First-principles data

Task: estimate the PET-OMat-S+D3(BJ) (machine-learned potential) result for an ultrathin sheet of WS2 (+1% biaxial strain in its plane) (remark: without LO-TO splitting).
Answer: ω_max(Γ) 428 1/cm

Task: estimate the GFN1-xTB (tight binding) result for an ultrathin sheet of WSe2 (+1% biaxial strain in its plane) (remark: without LO-TO splitting).
Answer: ω_max(Γ) 306 1/cm

Q: What does MACE-MPA-0 (machine-learned potential) give for AlBP2 [#160] (remark: without LO-TO splitting)?
A: The ω_max(Γ) is 509 1/cm.

Task: estimate the BLYP result for Al2Ru [#225] (remark: without LO-TO splitting).
Answer: ω_max(Γ) 288 1/cm

Task: estimate the GFN1-xTB (tight binding) result for Al2PAs [R3m] (remark: without LO-TO splitting).
Answer: ω_max(Γ) 419 1/cm

Q: What does PBEsol give for CoFe [Pm-3m] (remark: without LO-TO splitting)?
A: The ω_max(Γ) is 250 1/cm.

In experiments on ZnSe (zincblende, F-43m), the highest zone-centre phonon is 207 cm⁻¹ (Raman scattering).
Q: What does PBE give for hexagonal ZnSe (remark: without LO-TO splitting)?
A: The ω_max(Γ) is 203 1/cm.

Q: What does PET-OMat-S (machine-learned potential) give for La2YAlO6 [P4/mmm] (remark: without LO-TO splitting)?
A: The ω_max(Γ) is 820 1/cm.

As measured, unstrained SiO2 (P3221) has a highest zone-centre phonon of 1157 cm⁻¹ (1.5 K, infrared reflectivity fit).
Task: estimate the PBEsol result for quartz (SiO2) [#154] (+1.5% uniaxial strain along [1-100]) (remark: without LO-TO splitting).
Answer: ω_max(Γ) 1144 1/cm

Task: estimate the PBEsol result for Cu2InAlO4 [#10] (remark: without LO-TO splitting).
Answer: ω_max(Γ) 702 1/cm

Task: estimate the PBEsol result for Hf2As2S [#164] (remark: without LO-TO splitting).
Answer: ω_max(Γ) 290 1/cm

Q: What does MACE-MPA-0 (machine-learned potential) give for IrCu [#65] (remark: without LO-TO splitting)?
A: The ω_max(Γ) is 211 1/cm.